Calculated properties

| formula | space group | case | functional | remark | net magnetization [μ_B/atom] | observed |
|---|---|---|---|---|---|---|
| FeCoO2 | P2/m | -2.25% biaxial strain in the (100) plane | PBEsol | - | 0.00 | - |
| MnTe | #225 | - | PBE | - | 2.25 | - |
| MnRu | #221 | - | WC | - | 1.52 | - |
| CoRuGeSi | #6 | - | PBE | - | 0.13 | - |
| CsCl-type CuZr | - | - | r2SCAN | doubtful | 0.40 | - |
| Ru₃Si | #225 | - | LDA (VWN) | - | 0.33 | - |
| Ca₃TiCAs₂ | #187 | P = 1 GPa | PBE | not the ground state | 0.17 | - |
| Fe2PtPd | P4/mmm | - | r2SCAN | - | 1.76 | - |
| SrNiC₂O₆ | #166 | - | PBE+U | - | 0.00 | - |
| LiMnOF₂ | #15 | - | PBE+U | - | 0.80 | - |
| Mg₂FeOF₄ | #63 | - | PBE+U | - | 0.50 | - |
| Co2NiIn | I4/mmm | +2.4% biaxial strain in the (001) plane, other dimensions held | PBE | - | 0.83 | - |
| Fe4Ni | Fmmm | -2% biaxial strain in the (001) plane | WC | - | 1.94 | unstrained Fe0.8Ni0.2 (alloy): saturation moment per atom = 2.22 μB |
| ZnVCrO₄ | #74 | - | PBE+U | - | 0.00 | - |
| TiCo6Ge3Si3 | P3m1 | - | LDA | - | 0.00 | - |
| Gd2Au6Tl3 | R-3c | - | PBE+U | - | 1.33 | - |
| Mg₂Co₂OF₆ | #227 | - | PBE+U | - | 0.00 | - |
| CuVP2S6 | C2 | - | rev-vdW-DF2 | - | 0.20 | - |
| Rb₄Cu₃VF₁₂ | #139 | - | r2SCAN | - | 0.05 | - |
| FeCoNi | Imm2 | +1% biaxial strain in the (001) plane | PBE | - | 1.62 | unstrained Fe0.3333Co0.3333Ni0.3333 (alloy, Fm-3m): saturation moment per atom = 1.7 μB (5 K, SQUID magnetometry) |
| Hf₂ZrVSe₈ | #164 | - | PBE+rVV10L | - | 0.09 | - |
| NaFeO₂ | #12 | +2% (001) biaxial strain, out-of-plane dimension fixed | PBE+U | - | 0.00 | unstrained NaFeO2 (R-3m): saturation moment per atom = 1.25 μB (in a saturating field, pulsed-field magnetization to 25 T) |
| Ba₂CoO₃ | #15 | - | r2SCAN | - | 0.00 | - |
| Sr₂RuPbO₆ | #123 | - | LDA | doubtful: the run may have ended in a false, metastable or unconverged electronic or spin state | 0.00 | - |